Simulation summary

Calculations on C15 HoPt2 with PBE yield an atomic volume of 18.8 Å³/atom. In experiments on it, the volume is 18.19 Å³/atom (diffraction).
With r2SCAN+rVV10, we obtain for AsSeI (P21/c) a length of lattice vector a of 8.903 Å, a lattice parameter b of 4.097 Å, a c of 13.001 Å and a β angle of 130.51 degrees.
With PBE0, we obtain for Ba3Ta2Se9 (P21/c) a formation energy of -1.47 eV/atom.
With rVV10, we obtain for alpha-TeO2 a formation energy of -1.14 eV/atom. In the lab, it shows a formation enthalpy of -322.7 kJ/mol.
Calculations on Ca2MgSi2O7 (#113) with r2SCAN+rVV10 yield a formation energy of -3.26 eV/atom. Experiment gives it a formation enthalpy of -3865.6 kJ/mol (akermanite, 298 K, calorimetry).
With B3LYP, we obtain for K2Mn(SO4)2·2H2O (#2) a spin moment of manganese of 4.30 μB.
Calculations on K2Mo2O7 (P-1) with PBE yield a length of lattice vector a of 7.097 Å, a lattice parameter b of 7.394 Å, a c of 7.732 Å, an α of 81.11 degrees, a β angle of 69.51 degrees and a γ of 86.05 degrees.
With revPBE, we obtain for Ca4Al6WO16 (#217) an isotropic modulus of rigidity of 34.7 GPa, an E_iso of 90.7 GPa, a Poisson's ratio of a randomly oriented polycrystal of 0.305, an elastic constant C11 of 103 GPa, an elastic constant C12 of 64.5 GPa and an elastic constant C13 of 64.5 GPa.
Calculations on LiBH4 (#62) with revPBE (remark: it relaxed far from the starting structure) yield a calculated band gap of 6.76 eV.
Calculations on Tb4GaSbS9 (#41) with BEEF-vdW yield a length of lattice vector a of 13.645 Å, a lattice parameter b of 14.016 Å and a c of 14.238 Å. In experiments on Tb4GaSbS9 (Aea2), a = 13.53, b = 13.85, c = 14.05 Å (293 K, diffraction, on the paper's own axes).
With HSEsol, we obtain for δ-TiH2 (Fm-3m) a formation energy of -0.61 eV/atom. When it is measured, the formation enthalpy is -144.4 kJ/mol (powder, experimental value quoted from a compilation).
Calculations on cubic SrCl2 (after r2SCAN+rVV10 structural relaxation) with AFQMC (remark: in a supercell of 6 atoms, carried to the infinite crystal by the RPA) yield an atomic volume of 27.9 Å³/atom. When it is measured, the volume is 28.23 Å³/atom (diffraction).